Simulation summary

| formula | symmetry | system | functional | remark | result | lab value |
|---|---|---|---|---|---|---|
| Mg₂Zn₂SSe₃ | Cm | - | HLE16 | - | mean electron mass 0.24 electron masses | - |
| CsSrSb | P4/nmm | - | DFT (r2SCAN) | - | mean electron mass 0.25 electron masses | - |
| 1T-palladium ditelluride | - | - | r2SCAN+D3(BJ) | - | elastic constant C33 73.22 GPa; elastic constant C44 25.05 GPa; Poisson's ratio (Hill average) 0.303; longitudinal speed of sound in a polycrystal 3.508 km/s; transverse speed of sound in a polycrystal 1.863 km/s; elastic Debye temperature 213.9 K | Debye temperature 202 K (trigonal CdI2 type, single crystal, calorimetric, thermal relaxation calorimetry) |
| Fe₂Co₄ZnSi | P4/nmm | 2/2 SL | DFT (r2SCAN) | - | Poisson's ratio (Hill average) 0.280; longitudinal speed of sound in a polycrystal 6.523 km/s; transverse speed of sound in a polycrystal 3.608 km/s; elastic Debye temperature 537.1 K | - |
| PdAuNiSn2 | P3m1 | - | optPBE-vdW | - | density of states within about 0.4 eV of the Fermi level 0.397 states/eV per atom | - |
| VSnO₄ | Cmmm | 1/1 SL | LAK | doubtful: it includes the strain energy of another functional's geometry | energy of formation -2.35 eV per atom | - |
| ordered NbAl₀.₅Ga₀.₅ | I4̄m2 | 1/1 SL | DFT (r2SCAN) | - | volume 16.7 Å³ per atom | - |
| BaMgCoGa₂ | P4/mmm | - | DFT (r2SCAN) | - | elastic constant C33 145.1 GPa; elastic constant C44 29.84 GPa; Poisson's ratio (Hill average) 0.215; longitudinal speed of sound in a polycrystal 4.675 km/s; transverse speed of sound in a polycrystal 2.818 km/s; elastic Debye temperature 333.3 K | - |
| Sc2BiSb | P3m1 | 2 + 2 superlattice | hybrid DFT (HSE06) | doubtful: it includes the strain energy of another functional's geometry | energy of formation -1.00 eV per atom | - |
| CuBSeS | I2₁2₁2₁ | 1/1 SL | SevenNet-0+D3(BJ) (machine-learned potential) | - | elastic Debye temperature 337.1 K | - |
| Sc₄AuCu₂Cd | R3̄m | - | r2SCAN+D3(BJ) | - | volume 18.5 Å³ per atom | - |
| Sr₃Ca₃SeTeS₄ | P1 | 1/1 SL | PET-OMat-S (machine-learned potential) | - | bulk modulus 46 GPa | - |
| A15 V3Pt | Pm-3n | - | PET-OMAD-S (machine-learned potential) | - | volume 13.4 Å³ per atom | volume 13.95 Å³/atom (diffraction) |
| HfZrIr₃Ni₃ | Pmmm | 2/2 SL | DFT (PBEsol) | - | volume 14.0 Å³ per atom | - |
| Ga2AsP | Pca21 | 2 + 2 superlattice | hybrid DFT (HSE06) | - | volume 21.6 Å³ per atom | - |
| KAgBr₂ | P4/mmm | 1/1 SL | DFT (PBEsol) | - | volume 28.0 Å³ per atom | - |
| LaAg2Al2 | I4/mmm | - | PET-OMat-S (machine-learned potential) | - | bulk modulus 74 GPa | - |
| TiW | Pm3̄m | - | DFT (LDA) | - | density of states within about 0.4 eV of the Fermi level 1.409 states/eV per atom | - |
| In2AlGaN2As2 | Pc | 2 + 2 superlattice | rSCAN | - | density of states within about 0.4 eV of the Fermi level 0.078 states/eV per atom | - |
| GdLuTi₄Ir₄ | P4/nmm | 2/2 SL | DFT (r2SCAN) | - | volume 19.1 Å³ per atom | - |
| ordered YSn₀.₅Ge₀.₅ | Amm2 | 1/1 SL | DFT (LDA) | - | density of states within about 0.4 eV of the Fermi level 0.543 states/eV per atom | - |
| Co₂AlGaGe₂ | P2₁/c | 2/2 SL | DFT (r2SCAN) | - | volume 14.3 Å³ per atom | - |
| CoCu₃ | I4/mmm | - | hybrid DFT (HSE06) | - | energy of formation 0.00 eV per atom | - |
| CaCuBi | F-43m | - | DFT (PBEsol) | - | volume 23.7 Å³ per atom | - |
| ordered Mo₀.₅W₀.₅Cr₂ | Pmma | 2/2 SL | optPBE-vdW | - | density of states within about 0.4 eV of the Fermi level 1.352 states/eV per atom | - |
| KGdS₂ | R3̄m | - | TPSSh | - | net moment 1.75 μB per atom | - |
| CaYSeS | P4mm | 4 + 4 superlattice | MACE-MPA-0 (machine-learned potential) | - | energy of formation -1.96 eV per atom | - |
| ordered InSe₀.₅S₀.₅ | - | 2D sheet, parallel-stacked bilayer with S in the hollow position | DFT (LDA) | doubtful | electron affinity 4.66 eV | - |
| TaN | P63/mmc | - | r2SCAN+rVV10 | doubtful: it includes the strain energy of another functional's geometry | energy of formation -1.34 eV per atom | TaN (B35 type, P6/mmm): formation enthalpy -59 kcal/mol (298 K) |
| PbMgSnSe₃ | P3m1 | - | rMS-RPBEl | - | calculated band gap 0.20 eV | - |
| YGe₂ | C2/m | - | v2-sregTM | - | density of states within about 0.4 eV of the Fermi level 0.435 states/eV per atom | - |
| FeNi₂W | P4/mmm | - | RPA@PBEsol | doubtful: it includes the strain energy of another functional's geometry | energy of formation 0.08 eV per atom | - |